First-principles data

ordered Sn0.1875Ge0.8125 (space group Cm), neutral V_Sn defect (site 2 of 3), tin-rich, 32 atoms/cell
functional: DFT (PBEsol)
ΔEf: 1.46 eV

HOSeY (space group P2_1/m)
functional: SevenNet-l3i5+D3(BJ) (machine-learned potential)
formation energy per atom: -2.01 eV atom⁻¹

LaYAgCu (space group P4mm), (110) surface, 5.0 Å film
functional: hybrid DFT (HSE06)
work function: 2.94 eV

ordered Ga0.5Al0.5As0.5Sb0.5 (space group P3m1), Bi_Sb defect (next to 4 Ga), 1-in-9 replacement
functional: hybrid DFT (HSE06)
remark: doubtful: it includes the strain energy of another functional's geometry
substitutional energy: 0.59 eV

RuTa11 (space group C2/m)
functional: hybrid DFT (HSE06)
average DOS within approximately ±0.4 eV of the Fermi level: 0.845 states/eV per atom

N6TaZr5 (space group Pm), S_N defect (next to 1 Ta and 5 Zr), 1-in-12 replacement
functional: OFR2
remark: doubtful: it includes the strain energy of another functional's geometry
substitutional energy: 2.61 eV

CdS (space group Cmc2_1)
functional: DFT (PBEsol)
volume: 24.8 Å3/atom
experimental value: CdS (F-43m): volume = 24.81 Å³/atom (diffraction)

In2N5Sc2Y (space group I4/mmm), (110) slab, 4.6 Å slab
functional: DFT (PBEsol)
remark: doubtful: the gap is so narrow that the bands may be crossed or inverted
calculated smallest valence-to-conduction band gap at the same k-point: 0.043 eV